hexagonal AlB$_2$N$_3$ (P6$_3$mc), (0001) in-plane biaxial strain of -1%
functional: PBEsol
volume per atom: 7.3 Å³ per atom

SrPtAs (P-6m2)
functional: r²SCAN
volume per atom: 23.7 Å³ per atom

tetragonal LuZrTi$_2$P$_2$ (I4mm)
functional: HSE06
volume per atom: 17.0 Å³ per atom

trigonal PdAuIn$_2$ (P$\bar{3}$m1)
functional: rSCAN
volume per atom: 21.3 Å³ per atom

orthorhombic Ag$_4$Al (Immm), at 5 GPa
functional: PET-OMAD-S (machine-learned potential)
volume per atom: 15.7 Å³ per atom

trigonal InAl$_3$N$_3$As (P3m1)
functional: HSE06
volume per atom: 14.2 Å³ per atom

trigonal Nb$_4$V$_3$Mo$_2$ (P$\bar{3}$m1)
functional: r²SCAN
volume per atom: 15.9 Å³ per atom

9R-BaRuO$_3$ (R$\bar{3}$m), [11$\bar{2}$0] axis strained uniaxially by -1.2%
functional: HSE06
volume per atom: 13.5 Å³ per atom
expt.: unstrained BaRuO3 (R-3m): volume 13.78 Å³/atom (diffraction)

hexagonal NbRu$_4$Mo (P$\bar{6}$m2)
functional: r2SCAN+rVV10
volume per atom: 14.6 Å³ per atom

BeCdGeS3O (P1), -1% biaxial strain in the (010) plane
functional: r²SCAN
volume per atom: 18.5 Å³ per atom

tetragonal Ti$_2$Li (I4/mmm)
functional: OFR2
volume per atom: 18.1 Å³ per atom

cubic diamond (C), [111] axis strained uniaxially by +2.4%
functional: AIREBO (force field)
volume per atom: 5.8 Å³ per atom
expt.: unstrained C (Fd-3m): volume 5.67 Å³/atom (diffraction)